Calculated properties

At the r2SCAN + SOC level, Cs2SiP2 (#72) shows a r2SCAN E_g w/ SOC of 1.62 eV.

According to r2SCAN meta-GGA, In2Li2SiS6 (#9) has a C11 of 60.8 GPa, a C12 of 22.2 GPa, a C13 of 16.9 GPa, a C22 of 42.9 GPa, a C23 of 15.1 GPa and a C33 of 65.5 GPa.

At the r2SCAN+rVV10 level, TbPbKBr6 (#163) shows an in-plane (ab) hole effective mass of 5.7 m_0 and a hole effective mass along c of 6.8 m_0.

At the r2SCAN meta-GGA level, Ti3Ga (Pmmn) shows a plasma energy ħω_p of 2.00 eV, an rms Fermi velocity ⟨v_F²⟩^(1/2) of 1.92 ×10⁵ m/s, a λ × ρ_0 of 25.4 ×10⁻¹⁶ Ω m², a ħω_p,min of 1.84 eV, a maximum Drude plasma frequency of 2.25 eV and a figure of merit ρλ along the optimal transport axis of 19.7 ×10⁻¹⁶ Ω m².

According to r2SCAN meta-GGA, SnAlPd5 (#123) has a Pd 4d contribution to N(E_F) in states per eV per Pd atom of 0.17, an Al 3p contribution to N(E_F) in states per eV per Al atom of 0.47, a Sn 5s contribution to N(E_F) in states per eV per Sn atom of 0.11 and a Sn 5p contribution to N(E_F) in states per eV per Sn atom of 0.26.

At the r2SCAN meta-GGA level, PdMgCuO4 (#74) shows a distance to the convex hull of 41 meV/atom, an E_coh of 4.27 eV/atom and a crystal density of 5.55 g/cm3.

According to r2SCAN meta-GGA, AgPtScY (#99) has a calculated band gap including spin-orbit coupling of 0.00 eV.

At the r2SCAN meta-GGA level, GaCoFeMn (#47) shows a local magnetic moment on Mn of 3.24 μ_B, a local magnetic moment on Fe of 2.66 μ_B, a local magnetic moment on Co of 1.82 μ_B and a local magnetic moment on Ga of -0.15 μ_B. Experiment gives GaCoFeMn (alloy, F-43m) an ordered moment of 0.85 μB (for Co, 295 K, XMCD sum rules).